Computed values

Calculations on Ag substituting for Ir in IrGe4 in P3121 (1 in 6) with HSE06 hybrid DFT yield an energy of substitution of 3.09 eV. Calculations on NaHCl2 in Pnnm with HSE06+BSE yield a BSE refractive index at 589 nm of 1.766. Calculations on Ta substituting for Zr (3-fold site) in Zr3AlC2 MAX phase in P63/mmc (1 in 24) with HISS yield a DOS within ~0.4 eV of E$_{F}$ of 0.202 states/eV per atom. Calculations on ordered Cd$_{0.2}$Hg$_{0.8}$Se$_{0.8}$Te$_{0.2}$ in No. 119 with vdW-DF-cx (remark: doubtful: it includes the strain energy of another functional's geometry) yield a formation energy per atom of -0.18 eV per atom. Calculations on Ge substituting for Al (Ge$_{\mathrm{Al}}$) in PdNi$_{4}$AlP in No. 123 (site fraction 1/4) with rMS-RPBEl (remark: doubtful: it includes the strain energy of another functional's geometry) yield an energy of substitution of 1.12 eV. With HSE12s, we obtain for HgZn3Se2Te2 in R3m a computed HOMO-LUMO gap of 0.565 eV. Calculations on Zn$_{2}$AgF$_{5}$ in No. 63 with AM05 yield a computed band gap of 1.34 eV. With SOGGA11, we obtain for ordered TaWS$_{0.5}$Se$_{3.5}$ in No. 6 a DOS within ~0.4 eV of E$_{F}$ of 0.458 states/eV per atom. With HSE06 hybrid DFT, we obtain for GdYNb$_{2}$O$_{8}$ in No. 119 a maximum site-projected spin moment of 6.844 Bohr magnetons. With HSE06 hybrid DFT, we obtain for the (010) surface of RbLiCd3O4 in Cm (3.7 Å film) a computed direct gap E$_{g}$,dir of 2.610 eV. Calculations on HfGeSe4 in I41/a with HSE06 hybrid DFT (remark: doubtful: it includes the strain energy of another functional's geometry) yield a formation energy per atom of -0.69 eV per atom. Calculations on Ta$_{5}$W$_{4}$Pd in No. 123 with PBEsol+DMFT yield a largest local d moment surviving at long times in the paramagnet of 0.041 Bohr magnetons and a largest instantaneous d-shell magnetic moment of 0.847 Bohr magnetons. Calculations on the (101) surface of Au$_{5}$Zn$_{4}$Ge in No. 123 (film thickness 12.5 Å) with HSE12s yield an E$_{vac}$ − E$_{F}$ of 4.38 eV. Calculations on the (0001) surface of Ag$_{3}$Sn in No. 194 (film thickness 7.1 Å) with DFT (PBEsol) (remark: doubtful: the k-mesh, or the interpolation on it, may be too coarse) yield an E$_{vac}$ − E$_{F}$ of 4.55 eV. With HSE06 hybrid DFT, we obtain for a sheet of ordered GeS$_{0.25}$Se$_{0.75}$ in No. 11 (1L nanosheet) an E$_{vac}$ − E$_{CBM}$ of 3.19 eV. With DFT (PBEsol), we obtain for P substituting for Cu (P$_{\mathrm{Cu}}$) in dicalcium cuprate (Ca$_{2}$CuO$_{3}$) in No. 71 (site fraction 1/5) a DOS within ~0.4 eV of E$_{F}$ of 0.126 states/eV per atom. With r2SCAN meta-GGA, we obtain for the (100) surface of Mn$_{2}$ZrWO$_{8}$ in No. 65 (film thickness 9.7 Å) (remark: not the ground state; doubtful) a computed band gap of 0.00 eV. Calculations on ordered Zr$_{0.5}$Ti$_{0.5}$SeTe in No. 10 with HSE06+D3(BJ) yield a computed band gap of 0.00 eV. With r2SCAN+D3(BJ), we obtain for Hf$_{2}$Zr$_{2}$CN in No. 65 a DOS within ~0.4 eV of E$_{F}$ of 0.481 states/eV per atom. With r2SCAN meta-GGA, we obtain for the (11-20) surface of BaSrZn2Sn2 in P-3m1 (4.6 Å film) an average nearest-neighbor distance ⟨d$_{NN}$⟩ of 2.812 Å, a height difference between the highest and lowest nuclei in the film of 2.429 Å and a separation of the closest pair of atoms of 2.559 Å. Calculations on the (11-20) surface of ordered Cd$_{0.75}$Zn$_{0.25}$S$_{0.5}$Te$_{0.5}$ in No. 156 (film thickness 6.4 Å) with r2SCAN meta-GGA yield an ionization potential (IP) of 5.89 eV. Calculations on the (010) surface of Ti$_{4}$TaRu in No. 12 (film thickness 4.5 Å) with MACE-MPA-0 (machine-learned potential) yield a surface formation energy of 1.84 J/m^2. Calculations on fergusonite yttrium niobate in No. 15 with DD-RSH-CAM yield a computed widest gap in the density of states around E$_{F}$ of 6.282 eV and a computed HOMO-LUMO gap of 6.282 eV. Measurements on YNbO4 (C2/c) find a band gap of 4.56 eV (monoclinic fergusonite, powder, 300 K, diffuse reflectance). With r2SCAN meta-GGA, we obtain for Ga$_{2}$GeO$_{5}$ in No. 15 a formation energy per atom of -1.94 eV per atom. Calculations on the (110) surface of Hf$_{3}$MnIr$_{2}$ in No. 123 (film thickness 9.2 Å) with HSE03 yield a computed band gap of 0.00 eV. Calculations on Al substituting for Hg (Al$_{\mathrm{Hg}}$) in ordered Hg$_{0.5}$Zn$_{0.5}$S$_{0.5}$Se$_{0.5}$ in No. 17 (site fraction 1/8) with r2SCAN meta-GGA yield a lattice parameter along the a axis of 5.750 Å, a lattice parameter b of 5.830 Å, a lattice constant c of 5.753 Å, an average distance from the dopant site to its 4 nearest neighbors of 2.363 Å and a volume change per atom of -0.402 %. Calculations on Fe5Ni6Cu in Cmmm with EAM (force field) yield a polycrystalline shear modulus in the Voigt-Reuss-Hill approximation of 56.20 GPa, an aggregate Young's modulus Y (VRH) of 148.6 GPa, a ν$_{VRH}$ of 0.322, a longitudinal wave velocity of the polycrystalline aggregate of 5.025 km/s, a speed of sound (shear waves, polycrystal) of 2.576 km/s and a θ$_{D}$ from elastic constants of 382.2 K. With r2SCAN+rVV10, we obtain for Ni substituting for Co (Ni$_{\mathrm{Co}}$) in MoIr$_{2}$Co in No. 63 (site fraction 1/8) an energy of substitution of -0.06 eV. With HSE12s, we obtain for Mn substituting for Co in FeCoNiAl in F-43m (1 in 8) a DOS within ~0.4 eV of E$_{F}$ of 0.237 states/eV per atom, a spin polarization around the Fermi energy of -9.75 % and a maximum site-projected spin moment of 3.762 Bohr magnetons. With DFT-LDA, we obtain for P substituting for Se (P$_{\mathrm{Se}}$) (site 4 of 4) in a sheet of Zr$_{3}$TaSe$_{8}$ (dopant: P, 4.17%) a DOS within ~0.4 eV of E$_{F}$ of 0.317 states/eV per atom. Calculations on vanadium substituting for Mo in 2H-molybdenum ditelluride in No. 194 (site fraction 1/8) with rVV10 yield an energy of substitution of 0.05 eV. With DFT (PBEsol), we obtain for the (100) surface of BaSr$_{2}$CaSb$_{2}$O in No. 107 (film thickness 9.9 Å) an E$_{vac}$ − E$_{CBM}$ of 2.10 eV.